formula  symmetry  measured  theory  formation energy per atom [eV atom⁻¹]
VNi2Ir  I4/mmm  -  r2SCAN  -0.28
Bi16Zr7TiO40  Cm  -  r2SCANh  -2.10
orthorhombic ScVSi  #59  -  r2SCAN+rVV10  -0.70
rhombohedral SrBiFeTiO6  #146  -  r2SCAN+U+rVV10  -2.50
orthorhombic ordered In0.5Ga0.5N  #33  -  r2SCAN  -0.36
CsCl-type LaZn  Pm-3m  formation enthalpy = -60 kJ/mol (give or take 0.053, at 298 K, by solution calorimetry in tin)  r2SCAN  -0.33
orthorhombic RaTi2O5  #62  -  HSEsol  -3.28
Y2Sc2Ga2O  I4/mmm  -  r2SCAN  -1.47
hexagonal ReOs3  #194  -  r2SCAN  -0.09
YCoW2O8  P1  -  r2SCAN+U  -2.44
Ca16GeMo15O48  P-1  -  r2SCAN+U  -2.63
cubic ZrSiO4  #216  ZrSiO4 (zircon, I41/amd): formation enthalpy = -2033.4 kJ/mol (298 K)  r2SCAN  -3.19
tetragonal Ta5GaSn2  #140  -  r2SCAN  -0.14
rhombohedral Mo2O3  #167  -  r2SCAN+U+rVV10  -1.95
monoclinic KTa(PO4)2  #12  -  r2SCAN+rVV10  -2.69
orthorhombic AgZnGaTe3  #20  -  HSE06  -0.47
orthorhombic YbCoO3  #62  -  r2SCAN  -2.38
hexagonal Hf5Ga3  #193  formation enthalpy = -363.2 kJ/mol (298 K, direct synthesis calorimetry)  r2SCAN+rVV10  -0.53
spinel LiTi2O4  -  -  r2SCAN  -3.10
anti-bixbyite Mg3N2  -  formation enthalpy = -461 kJ/mol, or -0.956 eV/atom (cubic)  r2SCAN  -0.94
AuV47N24  Cm  -  r2SCAN  -1.03
tetragonal RbK2OCl  #127  -  r2SCAN+rVV10  -1.60
orthorhombic K2Zn3Se4  #72  -  r2SCAN+rVV10  -1.05
cubic HfB12  #225  -  r2SCAN+rVV10  -0.20